Simulation summary

Formula	Symmetry	Case	Functional	Remark	Result	expt.
MgAg2TiSe4	I-4	-	PET-OMat-S (machine-learned potential)	-	C44 13.61 GPa; Poisson's ratio νH in the Hill approximation 0.392; polycrystalline P-wave velocity 3.622 km s⁻¹; isotropic aggregate VS 1.526 km s⁻¹; Debye temperature ΘD from the average sound velocity 172.0 K	-
In6WO12	R-3	+0.8% biaxial strain in the (10-10) plane	MS1	-	computed Eg 2.42 eV	-
rutile MoO2	-	-	PBEsol+SOC	doubtful: the cells may differ in a second way, such as a distortion that only some of them made, so their differences needn't come from the stated change	electronic DOS in a window of about ±0.2 eV centered on the Fermi energy 0.427 states/eV per atom; maximum site-projected spin moment 1.733 μ_B	-
Pb3Mg3SSe5	P3m1	+3% shear strain between [0001] and [1-100]	PBEsol	-	computed Eg 0.39 eV	-
KNaCdSnS4	I-4	+1.5% shear strain between [100] and [001]	PBEsol	-	average electron effective mass 0.28 m_e	-
FeCu3C6N6	P-31m	-	r2SCAN	-	atomic volume 15.8 Å³ per atom	-
Ga2S2Te	R-3m	-2% biaxial strain in the (0001) plane	r2SCAN+D4	-	electronic DOS in a window of about ±0.2 eV centered on the Fermi energy 0.218 states/eV per atom	-
rock-salt TlCl	Fm-3m	+2% biaxial strain in the (110) plane, other dimensions held	AM05	-	computed Eg^dir 2.559 eV	unstrained TlCl (CsCl structure, Pm-3m): smallest direct gap = 3.41 eV (4.2 K, X6+ to X6-)
HgZn5S5Se	P3m1	-	HSE06	-	computed Eg 2.06 eV	-
PdHgIn4	P4/mmm	-	BEEF-vdW	-	electronic DOS in a window of about ±0.4 eV centered on the Fermi energy 0.355 states/eV per atom	-
Ti4Ir2Co4NiPtAl4	I-42m	+2% uniaxial strain along [001], other dimensions held	PBEsol	-	electronic DOS in a window of about ±0.4 eV centered on the Fermi energy 0.641 states/eV per atom; electron spin polarization in an energy window around EF 14.79 %; maximum site-projected spin moment 0.763 μ_B; E(ε) − E(0) 3.193 meV/atom; uniaxial stress (+ tensile, − compressive) 4.065 GPa	-
MnFeCo2Pt6	P21/m	-	r2SCAN	not the ground state	formation energy from the elements -0.31 eV per atom	-
ZrTiNbSb	I4/mmm	-	HISS	-	atomic volume 19.3 Å³ per atom	-
Sc6Ni2Ru3	Immm	-	LDA	doubtful: it includes the strain energy of another functional's geometry	formation energy from the elements -0.49 eV per atom	-
Au2InSn	Pmmn	started as Pmmn	MACE-MPA-0 (machine-learned potential)	-	formation energy from the elements -0.21 eV per atom	-
Ba3Ni2O5	Cmmm	on the lattice of Sr3Ni2O5	PBEsol	-	electronic DOS in a window of about ±0.2 eV centered on the Fermi energy 0.655 states/eV per atom; electron spin polarization in an energy window around EF -27.22 %; maximum site-projected spin moment 0.190 μ_B	-
Au2Al2SeTe3	C2	-	LDA	-	computed Eg 0.27 eV	-
TiAu2	I4/mmm	-0.75% biaxial strain in the (110) plane	SOGGA	-	atomic volume 16.1 Å³ per atom	unstrained TiAu2 (I4/mmm): volume = 16.74 Å³/atom (diffraction)
NbSn2Se2S4	C2/m	+1.5% biaxial strain in the (001) plane	r2SCAN+D3(BJ)	-	atomic volume 24.0 Å³ per atom	-
Ga4AlInN6	Cmmm	+1.6% uniaxial strain along [001], other dimensions held	GFN1-xTB (tight binding)	-	E(ε) − E(0) 1.893 meV/atom; uniaxial stress (+ tensile, − compressive) 3.266 GPa	-
Pb2Te5	C2/m	on the lattice of Sn2Te5	PBEsol	-	electronic DOS in a window of about ±0.2 eV centered on the Fermi energy 0.177 states/eV per atom	-
MoRuCoAl	Pmmm	-	HSE06	-	atomic volume 13.5 Å³ per atom	-
β-HgS	-	-	PET-MAD-S 1.6 (machine-learned potential)	doubtful: it includes the strain energy of another functional's geometry	formation energy from the elements -0.23 eV per atom	formation enthalpy = -12.9 kcal/mol, or -0.2797 eV/atom (metacinnabar)
FeRh3	P63/mmc	-	PBEsol	not the ground state	atomic volume 13.1 Å³ per atom	-
Ga4NP2As	Cm	+1.5% uniaxial strain along [001]	PBEsol+D3	-	computed Eg 0.00 eV	-
C6H9N3Te2	P21	-	r2SCAN+D3(BJ)	-	atomic volume 12.7 Å³ per atom	-
Rb2LaBiS4	P2/m	at 1 GPa	PBEsol	-	harmonic average of the effective mass of holes over crystal directions 0.630 m_e; modulus of rigidity (Hill average) 24.21 GPa; E_Hill 61.81 GPa; Poisson's ratio νH in the Hill approximation 0.277; polycrystalline P-wave velocity 4.058 km s⁻¹	-
Ca3ZnO	Pm-3m	-	MACE-MPA-0 (machine-learned potential)	without LO-TO splitting	maximum zone-center phonon frequency (no LO-TO splitting) 244 1/cm	-
LaErLi2Si2	P-3m1	-	r2SCAN	-	magnetic moment 0.50 μB/atom	-
KNbS3	Pm-3m	-	vdW-DF3-opt2	-	electronic DOS in a window of about ±0.2 eV centered on the Fermi energy 0.420 states/eV per atom	-
delafossite CuInO2	R-3m	+3.38% shear strain between [0001] and [11-20]	vdW-DF-cx	-	computed Eg 0.44 eV	-
V3Pd2Pt	P4/mmm	-	r2SCAN	-	lattice parameter a 2.673 Å; c 11.69 Å; crystallographic density Dx 11.15 g/cc; average nearest-neighbor distance 2.673 Å; shortest V nearest-neighbour distance 2.673 Å; maximum first-shell bond length around vanadium 2.718 Å	-